DFT results

Rh2O3(III)-type indium sesquioxide, biaxially strained by -3% in the (001) plane by PBE -> atomic volume 12.7 Å3/atom; vs experiment: unstrained In2O3 (R-3c): volume 12.61 Å³/atom (diffraction)
PbSi3C (C2/m, monoclinic), under 2 GPa by rev-vdW-DF2 -> atomic volume 17.9 Å3/atom
Ti2CrNiO6 (R3, rhombohedral) by PBE+U -> atomic volume 10.5 Å3/atom
ordered Ta0.5Nb0.5Te4 (P422, tetragonal) by MACE-MPA-0 (machine-learned potential) -> atomic volume 29.7 Å3/atom